{"formula": "orthorhombic LiORb", "sg": "Pnma, #62", "xc": "DD-RSH-CAM with spin-orbit coupling", "calculated bandgap energy [eV]": 5.84}
{"formula": "monoclinic Si7V4Zn", "sg": "C2/c, #15", "xc": "DFT (r2SCAN)", "atomic volume [Å³/atom]": 12.7}
{"formula": "Ba2Sr4NiCoFeMo3O18", "sg": "P3", "xc": "DFT (r2SCAN)", "formation energy from the elements [eV atom⁻¹]": -2.54}
{"formula": "Zn12As7Te2", "sg": "P1", "case": "(001) surface", "xc": "DFT (r2SCAN)", "specific surface energy [J/m²]": 0.45}
{"formula": "tetragonal BaGeMg3N4", "sg": "I4/m, #87", "xc": "DFT (r2SCAN)", "density [g/cm3]": 4.60, "energy relative to competing phases [meV atom⁻¹]": 9, "energy of cohesion [eV atom⁻¹]": 4.22}
{"formula": "monoclinic Ag2GeS4Zn", "sg": "Pc, #7", "xc": "DFT (r2SCAN)", "density [g/cm3]": 4.65, "energy relative to competing phases [meV atom⁻¹]": -14, "energy of cohesion [eV atom⁻¹]": 3.35, "experiment": "Ag2GeS4Zn (tetragonal): density = 4.6799 g/cm³ (calculated from X-ray lattice parameters)"}
{"formula": "trigonal C8Hf2Sc6W", "sg": "P-31m, #162", "case": "compare: mixture", "xc": "DFT-LDA", "LDA equilibrium volume [Å³/atom]": 12.46, "energy of formation ΔEf (DFT-LDA) [eV atom⁻¹]": -0.627}
{"formula": "Hg2Ru2O7", "sg": "Fd-3m", "xc": "DFT (r2SCAN)", "largest site-resolved magnetic moment [μB]": 1.30, "saturation magnetic polarisation Js [T]": 0.00, "ferromagnetic stabilization energy relative to the lowest competing magnetic order [meV per magnetic atom]": -119}
{"formula": "orthorhombic BaCl4Pd", "sg": "Cmc21, #36", "xc": "hybrid DFT (HSE06)", "net magnetic moment μ [Bohr magnetons per atom]": 0.00}
{"formula": "cubic ordered Cs0.125K0.875Si", "sg": "Pa-3, #205", "xc": "r2SCAN+rVV10", "formation energy from the elements [eV atom⁻¹]": -0.11}
{"formula": "orthorhombic B2Ir2Zn", "sg": "Cmmm, #65", "xc": "a learned potential, on a structure that the potential relaxed and DFT didn't", "mean atomic volume of the structure optimised with a machine-learned potential and not with DFT [Å³/atom]": 11.00, "formation energy from a machine-learning potential on its own relaxed structure without DFT relaxation [eV atom⁻¹]": 0.008, "energy relative to competing phases from a machine-learning potential, on a geometry optimized with the potential but not with DFT [meV atom⁻¹]": 320, "experiment": "B2Ir2Zn (I4/mmm): volume = 11.08 Å³/atom (diffraction)"}
{"formula": "cubic Ge4Nb4Rh3Ru", "sg": "P-43m, #215", "xc": "DFT (r2SCAN)", "formation energy from the elements [eV atom⁻¹]": -0.57}